{"formula": "ordered W₀.₅Mo₀.₅SSe", "sg": "No. 6", "case": "+3% biaxial strain in the (001) plane", "xc": "r2SCAN+D3(BJ)", "lattice constant a [Å]": 5.776, "lattice constant b [Å]": 3.334, "lattice constant c [Å]": 6.519, "density [g/cm³]": 6.948, "mean distance to the nearest neighbour [Å]": 2.465, "shortest distance from W to its first shell of neighbours [Å]": 2.420}
{"formula": "MoV3O8", "sg": "C2/m", "case": "+0.75% biaxial strain in the (001) plane", "xc": "r2SCAN", "lattice constant a [Å]": 9.288, "lattice constant b [Å]": 5.812, "lattice constant c [Å]": 4.563, "density [g/cm³]": 5.081, "mean distance to the nearest neighbour [Å]": 1.935, "shortest distance from V to its first shell of neighbours [Å]": 1.929}
{"formula": "ordered GaTe₀.₂₅Se₀.₆₂₅S₀.₁₂₅", "sg": "No. 156", "xc": "PBE+D3(BJ)", "lattice constant a [Å]": 3.836, "lattice constant c [Å]": 32.09, "density [g/cm³]": 5.034, "mean distance to the nearest neighbour [Å]": 2.482, "shortest distance from Ga to its first shell of neighbours [Å]": 2.421, "longest distance from Ga to its first shell of neighbours [Å]": 2.617}
{"formula": "AlFeLa₂O₆", "sg": "No. 123", "case": "at 3 GPa", "xc": "PBE", "lattice constant a [Å]": 3.799, "lattice constant c [Å]": 7.671, "density [g/cm³]": 6.848, "mean distance to the nearest neighbour [Å]": 2.053, "shortest distance from Fe to its first shell of neighbours [Å]": 1.900, "longest distance from Fe to its first shell of neighbours [Å]": 1.951}
{"formula": "ordered Hf₀.₅Zr₀.₅O₂", "sg": "No. 115", "case": "+2% biaxial strain in the (001) plane", "xc": "PBE", "lattice constant a [Å]": 3.678, "lattice constant c [Å]": 5.217, "density [g/cm³]": 7.854, "mean distance to the nearest neighbour [Å]": 2.091, "shortest distance from Hf to its first shell of neighbours [Å]": 2.086, "longest distance from Hf to its first shell of neighbours [Å]": 2.086}
{"formula": "ordered PdNi₃Ge₀.₅Si₃.₅", "sg": "No. 6", "xc": "PBEsol", "lattice constant a [Å]": 7.741, "lattice constant b [Å]": 3.384, "lattice constant c [Å]": 7.783, "density [g/cm³]": 6.819, "mean distance to the nearest neighbour [Å]": 2.305, "β of the conventional cell [°]": 94.91}
{"formula": "BaCrF₆Na", "sg": "No. 163", "xc": "PBE+U", "lattice constant a [Å]": 5.687, "lattice constant c [Å]": 10.82}
{"formula": "NiSe₂ (nickel diselenide)", "sg": "No. 205", "case": "+3% biaxial strain in the (111) plane", "xc": "PBEsol", "lattice constant a [Å]": 5.903, "density [g/cm³]": 7.012, "mean distance to the nearest neighbour [Å]": 2.423, "shortest distance from Se to its first shell of neighbours [Å]": 2.408, "longest distance from Se to its first shell of neighbours [Å]": 2.575, "strain normal to the (111) plane [%]": -2.576, "measured": "unstrained NiSe2 (Pa-3): a = 5.96 Å (powder), density 6.7948 g/cm³ (300 K)"}
{"formula": "ordered Sn₀.₅Ge₀.₅S", "sg": "No. 8", "xc": "LDA", "lattice constant a [Å]": 6.762, "lattice constant b [Å]": 3.874, "lattice constant c [Å]": 6.758, "density [g/cm³]": 5.074, "mean distance to the nearest neighbour [Å]": 2.631, "β of the conventional cell [°]": 109.2}
{"formula": "PrNi5Sn", "sg": "P63/mmc", "xc": "PBE", "lattice constant a [Å]": 4.930, "lattice constant c [Å]": 19.75, "measured": "a = 4.909, c = 19.743 Å (1.5 K, neutron powder diffraction)"}
{"formula": "Fe₉O₁₇Sr₄", "sg": "No. 5", "xc": "PBE+U", "lattice constant a [Å]": 10.79, "lattice constant b [Å]": 6.183, "lattice constant c [Å]": 11.82, "β of the conventional cell [°]": 98.60}
{"formula": "ordered NiGe₀.₁₂₅Si₀.₈₇₅", "sg": "No. 8", "case": "-0.8% biaxial strain in the (001) plane", "xc": "r2SCAN", "lattice constant a [Å]": 11.11, "lattice constant b [Å]": 6.611, "lattice constant c [Å]": 5.210, "density [g/cm³]": 6.409, "mean distance to the nearest neighbour [Å]": 2.269, "shortest distance from Ge to its first shell of neighbours [Å]": 2.315}
{"formula": "CN₃Nb₂Ta₂", "sg": "No. 187", "case": "-0.8% biaxial strain in the (0001) plane", "xc": "PBE", "lattice constant a [Å]": 3.071, "lattice constant c [Å]": 10.74, "density [g/cm³]": 11.39, "mean distance to the nearest neighbour [Å]": 2.205, "shortest distance from Ta to its first shell of neighbours [Å]": 2.184, "longest distance from Ta to its first shell of neighbours [Å]": 2.264}
{"formula": "Co₂LiNd₂", "sg": "No. 127", "xc": "PBE", "lattice constant a [Å]": 7.348, "lattice constant c [Å]": 3.957}
{"formula": "ordered Hg₀.₂₅Zn₀.₇₅S₀.₈₇₅Se₀.₁₂₅", "sg": "No. 156", "case": "+1% biaxial strain in the (11-20) plane", "xc": "PBE", "lattice constant a [Å]": 3.974, "lattice constant c [Å]": 26.42, "density [g/cm³]": 5.087, "mean distance to the nearest neighbour [Å]": 2.398, "shortest distance from S to its first shell of neighbours [Å]": 2.357, "longest distance from S to its first shell of neighbours [Å]": 2.569}
{"formula": "FePtNi2", "sg": "Pmma", "xc": "PBEsol", "lattice constant a [Å]": 5.235, "lattice constant b [Å]": 3.540, "lattice constant c [Å]": 5.162, "density [g/cm³]": 12.79, "mean distance to the nearest neighbour [Å]": 2.463}